According to PET-OMat-S (machine-learned potential), VMnB8 (space group P2/m) has a shear modulus (Hill average) of 227.7 GPa and a Young's modulus (Hill average) of 523.0 GPa.
According to EAM (force field), Fe7Pd (space group Im-3m) has a shear modulus (Hill average) of 76.04 GPa, a Young's modulus (Hill average) of 199.4 GPa, an elastic constant C11 of 232.3 GPa, an elastic constant C12 of 147.5 GPa, an elastic constant C44 of 112.4 GPa and a Poisson's ratio (Hill average) of 0.311.
According to SevenNet-0 (machine-learned potential), CsRbZrCl6 (space group F-43m) has a shear modulus (Hill average) of 3.00 GPa, a Young's modulus (Hill average) of 8.12 GPa, an elastic constant C11 of 12.00 GPa, an elastic constant C12 of 7.64 GPa, an elastic constant C44 of 3.72 GPa and a Poisson's ratio (Hill average) of 0.351.
At the PET-MAD-S 1.6 (machine-learned potential) level, Te (space group Pm-3m) shows a shear modulus (Hill average) of 8.51 GPa, a Young's modulus (Hill average) of 24.10 GPa, an elastic constant C11 of 90.52 GPa, an elastic constant C12 of 26.43 GPa, an elastic constant C44 of 1.91 GPa and a Poisson's ratio (Hill average) of 0.416. When Te (A8, P3121) is measured, the shear modulus is 16.7 GPa. When Te (P3121) is measured, the Young's modulus is 41.2 GPa (291 K). When Te (hexagonal, P3121) is measured, the Poisson's ratio is 0.33.
According to Stillinger-Weber (force field), CdZnSe2 (space group P3m1) has a shear modulus (Hill average) of 30.02 GPa, a Young's modulus (Hill average) of 77.23 GPa, an elastic constant C11 of 112.2 GPa, an elastic constant C12 of 43.30 GPa, an elastic constant C13 of 34.57 GPa and an elastic constant C33 of 95.83 GPa.
According to PET-OMat-S (machine-learned potential), δ-AuSn (space group P63/mmc) has a shear modulus (Hill average) of 19.22 GPa, a Young's modulus (Hill average) of 52.61 GPa, an elastic constant C11 of 84.06 GPa, an elastic constant C12 of 56.46 GPa, an elastic constant C13 of 50.04 GPa and an elastic constant C33 of 127.2 GPa. Measurements on it find a Young's modulus of 87 GPa (nanoindentation).
At the PET-MAD-S 1.6 (machine-learned potential) level, InGaP2 (space group P3m1) shows a shear modulus (Hill average) of 38.16 GPa, a Young's modulus (Hill average) of 97.09 GPa, an elastic constant C11 of 123.3 GPa, an elastic constant C12 of 49.86 GPa, an elastic constant C13 of 33.64 GPa and an elastic constant C33 of 158.8 GPa.
At the SevenNet-l3i5 (machine-learned potential) level, PtIr3SiGe3 (space group Pm) shows a shear modulus (Hill average) of 37.65 GPa and a Young's modulus (Hill average) of 105.3 GPa.
According to PET-OMat-S (machine-learned potential), Co2Ni2Mn (space group R-3m) has a shear modulus (Hill average) of 98.17 GPa, a Young's modulus (Hill average) of 236.0 GPa, an elastic constant C11 of 300.8 GPa, an elastic constant C12 of 75.13 GPa, an elastic constant C13 of 32.66 GPa and an elastic constant C33 of 307.9 GPa.
According to GFN1-xTB (tight binding), In2PAs (space group P-4m2) has a shear modulus (Hill average) of 17.92 GPa, a Young's modulus (Hill average) of 48.90 GPa, an elastic constant C11 of 89.04 GPa, an elastic constant C12 of 40.60 GPa, an elastic constant C13 of 51.63 GPa and an elastic constant C33 of 76.78 GPa.
At the MACE-MPA-0 (machine-learned potential) level, Mg2BeZnTe4 (space group R3m) shows a shear modulus (Hill average) of 17.66 GPa, a Young's modulus (Hill average) of 46.97 GPa, an elastic constant C11 of 71.41 GPa, an elastic constant C12 of 33.25 GPa, an elastic constant C13 of 28.60 GPa and an elastic constant C33 of 91.05 GPa.
At the PBEsol level, SnGe (space group F-43m) shows a shear modulus (Hill average) of 30.92 GPa, a Young's modulus (Hill average) of 77.52 GPa, an elastic constant C11 of 81.83 GPa, an elastic constant C12 of 37.64 GPa and an elastic constant C44 of 38.74 GPa.
According to PBE, ScGaN2 (space group P3m1) (keeping the ScInN2 lattice) has a shear modulus (Hill average) of 54.29 GPa, a Young's modulus (Hill average) of 130.9 GPa, an elastic constant C11 of 149.0 GPa, an elastic constant C12 of 37.02 GPa and an elastic constant C13 of 38.50 GPa.
At the MACE-MPA-0 (machine-learned potential) level, Co3Cu2 (space group Immm) shows a shear modulus (Hill average) of 76.23 GPa and a Young's modulus (Hill average) of 198.8 GPa.
According to MACE-MPA-0 (machine-learned potential), WZ indium monophosphide has a shear modulus (Hill average) of 28.24 GPa, a Young's modulus (Hill average) of 74.01 GPa, an elastic constant C11 of 105.4 GPa, an elastic constant C12 of 55.41 GPa, an elastic constant C13 of 37.11 GPa and an elastic constant C33 of 115.7 GPa. Experimentally, InP (F-43m) has a shear modulus of 33 GPa and a Young's modulus of 86 GPa.
According to PBE, Ge2Si (space group Pmn2_1) has a shear modulus (Hill average) of 52.30 GPa, a Young's modulus (Hill average) of 124.9 GPa, a Poisson's ratio (Hill average) of 0.194, a Vickers hardness (empirical estimate) of 7.897 GPa and a longitudinal speed of sound in a polycrystal of 5.715 km/s.
According to PET-OMat-S (machine-learned potential), Au3Ag3Sn2 (space group Pm) has a shear modulus (Hill average) of 8.31 GPa and a Young's modulus (Hill average) of 24.03 GPa.
According to PBEsol, InAlAsBi (space group Pmm2) (remark: doubtful) has a shear modulus (Hill average) of 23.02 GPa, a Young's modulus (Hill average) of 59.71 GPa, a Poisson's ratio (Hill average) of 0.297, a longitudinal speed of sound in a polycrystal of 3.667 km/s, a transverse speed of sound in a polycrystal of 1.970 km/s and an elastic Debye temperature of 211.2 K.
According to MACE-MPA-0 (machine-learned potential), Fe4Pt5Ni7 (space group P-4m2) has a shear modulus (Hill average) of 94.11 GPa, a Young's modulus (Hill average) of 246.2 GPa, an elastic constant C11 of 297.0 GPa, an elastic constant C12 of 172.0 GPa, an elastic constant C13 of 170.5 GPa and an elastic constant C33 of 304.5 GPa.
According to PET-OMat-S (machine-learned potential), NaRhGe3 (space group I4mm) has a shear modulus (Hill average) of 14.02 GPa, a Young's modulus (Hill average) of 39.43 GPa, an elastic constant C11 of 78.14 GPa, an elastic constant C12 of 56.85 GPa, an elastic constant C13 of 69.39 GPa and an elastic constant C33 of 109.3 GPa.
According to GFN1-xTB (tight binding), In3PAs2 (space group P3m1) has a shear modulus (Hill average) of 15.94 GPa, a Young's modulus (Hill average) of 43.77 GPa, an elastic constant C11 of 81.58 GPa, an elastic constant C12 of 48.18 GPa, an elastic constant C13 of 41.65 GPa and an elastic constant C33 of 91.20 GPa.
At the PET-OMAD-S (machine-learned potential) level, LiZnH2 (space group P4/mmm) shows a shear modulus (Hill average) of 23.93 GPa, a Young's modulus (Hill average) of 61.82 GPa, an elastic constant C11 of 101.2 GPa, an elastic constant C12 of 62.17 GPa, an elastic constant C13 of 18.83 GPa and an elastic constant C33 of 68.47 GPa.
At the MACE-MPA-0 (machine-learned potential) level, Ca2CuAsO4 (space group P4/mmm) shows a shear modulus (Hill average) of 43.71 GPa, a Young's modulus (Hill average) of 114.2 GPa, an elastic constant C11 of 230.7 GPa, an elastic constant C12 of 144.2 GPa, an elastic constant C13 of 24.89 GPa and an elastic constant C33 of 129.0 GPa.
At the PET-OMat-S (machine-learned potential) level, Co3TlN (space group Pm-3m) shows a shear modulus (Hill average) of 75.70 GPa, a Young's modulus (Hill average) of 199.3 GPa, an elastic constant C11 of 285.2 GPa, an elastic constant C12 of 129.2 GPa, an elastic constant C44 of 74.23 GPa and a Poisson's ratio (Hill average) of 0.317.
According to PET-OMat-S (machine-learned potential), MnCd2ZnO4 (space group P3m1) has a shear modulus (Hill average) of 24.75 GPa, a Young's modulus (Hill average) of 68.61 GPa, an elastic constant C11 of 130.8 GPa, an elastic constant C12 of 80.38 GPa, an elastic constant C13 of 83.88 GPa and an elastic constant C33 of 148.4 GPa.
At the SevenNet-0 (machine-learned potential) level, Al3BN2As2 (space group Pmm2) (remark: doubtful: it relaxed to a cell whose proportions differ from the given one's by over 8%) shows a shear modulus (Hill average) of 35.94 GPa and a Young's modulus (Hill average) of 97.73 GPa.
At the SevenNet-l3i5 (machine-learned potential) level, TiNbCo6 (space group P4/mmm) shows a shear modulus (Hill average) of 58.04 GPa, a Young's modulus (Hill average) of 157.6 GPa, an elastic constant C11 of 233.3 GPa, an elastic constant C12 of 159.3 GPa, an elastic constant C13 of 161.8 GPa and an elastic constant C33 of 228.2 GPa.
At the SevenNet-0 (machine-learned potential) level, Mg2SnGeO6 (space group R3) shows a shear modulus (Hill average) of 71.63 GPa, a Young's modulus (Hill average) of 185.2 GPa, an elastic constant C11 of 285.5 GPa, an elastic constant C12 of 125.2 GPa, an elastic constant C13 of 80.74 GPa and an elastic constant C33 of 220.2 GPa.
According to LDA, HgTe (space group F-43m) has a shear modulus (Hill average) of 14.99 GPa, a Young's modulus (Hill average) of 40.72 GPa, an elastic constant C11 of 58.79 GPa, an elastic constant C12 of 42.17 GPa, an elastic constant C44 of 22.25 GPa and a Poisson's ratio (Hill average) of 0.358. Experimentally, it has a shear modulus of 14.7 GPa, a Young's modulus of 39.4 GPa (290 K, Hill average from single-crystal stiffnesses), a C11 of 53.6 GPa (zinc blende, 300 K), a C12 of 38.1 GPa (zincblende, 290 K), a C44 of 20.4 GPa (single crystal, 290 K) and a Poisson's ratio of 0.35 (290 K, Hill average from single-crystal stiffnesses).
At the PET-OMAD-S (machine-learned potential) level, Mg6TeS2Se3 (space group C2) shows a shear modulus (Hill average) of 14.28 GPa, a Young's modulus (Hill average) of 38.82 GPa, a Poisson's ratio (Hill average) of 0.360, a longitudinal speed of sound in a polycrystal of 4.607 km/s, a transverse speed of sound in a polycrystal of 2.157 km/s and an elastic Debye temperature of 244.3 K.
According to SevenNet-0 (machine-learned potential), WMnZnAl9 (space group P-6m2) has a shear modulus (Hill average) of 13.09 GPa, a Young's modulus (Hill average) of 37.53 GPa, an elastic constant C11 of 135.5 GPa, an elastic constant C12 of 101.0 GPa, an elastic constant C13 of 71.63 GPa and an elastic constant C33 of 106.6 GPa.
At the SevenNet-0 (machine-learned potential) level, Zr3Si3N8 (space group R-3m) shows a shear modulus (Hill average) of 72.51 GPa, a Young's modulus (Hill average) of 197.5 GPa, an elastic constant C11 of 318.6 GPa, an elastic constant C12 of 180.9 GPa, an elastic constant C13 of 181.9 GPa and an elastic constant C33 of 435.7 GPa.